Computed values

graphite (carbon) (space group P6_3/mmc, no. 194), two-dimensional crystal, 2L by MS2 (remark: doubtful) → vacuum work function 4.07 eV [experiment: C (graphene monolayer, P63/mmc): work function 4.4 eV (monolayer, UPS)]
NiRu (space group P4/mmm), (101) surface, 10.5 Å film by PBEsol → vacuum work function 5.23 eV
Li5In4 (space group P-3m1), (11-20) surface, 9.4 Å film by PBEsol → vacuum work function 3.90 eV
As2SSe2, P substituting for S (1-fold site) in a sheet, 25% P by PBEsol (remark: doubtful) → vacuum work function 5.01 eV